Simulation summary

At the DFT (r2SCAN) level, AgReO4 (001) (I41/a) (film thickness 8.7 Å) shows an electron affinity of 5.16 eV.

According to PW91, a neutral N vacancy in LiSiNO (Pca21) (32-atom cell) has a total magnetization of the cell of 0.999 μB and a highest spin magnetic moment among all atomic sites of 0.158 μB.

According to PET-OMat-S (machine-learned potential), zinc-blende CdS (F-43m) has an average volume per atom of 26.1 Å³ per atom. Experimentally, CdS (F-43m) has a volume of 24.81 Å³/atom (diffraction).

According to DFT (PBEsol), a neutral missing Ag atom (VAg) in Ta3Ag (Pm-3n) (Ag-rich environment, 32 atoms per supercell) has a ΔEf of 2.53 eV.

At the optB88-vdW level, Al substituting for Sn (site 2 of 2) in SnSi2Ge3 (P1) (1 in 4) (remark: doubtful: it includes the strain energy of another functional's geometry) shows a substitutional energy of -0.47 eV.

According to PET-OMat-S (machine-learned potential), HfTiCu2Ge2 (100) (I4mm) (film thickness 5.5 Å) has a surface energy of 1.85 J/m2.

According to WC, N substituting for C (site 1 of 4) in ZrTa7C8 (P2/m) (12.5% N) has a DOS within ~0.4 eV of EF of 0.305 states/eV per atom.

At the DFT (PBE) level, a two-dimensional crystal of Cr3PtSe8 (remark: doubtful: the cell and its end members may not have kept one structure) shows a mixing enthalpy ΔH_mix with respect to CrSe2 and PtSe2 in the same 2D structure of 31.58 meV per atom.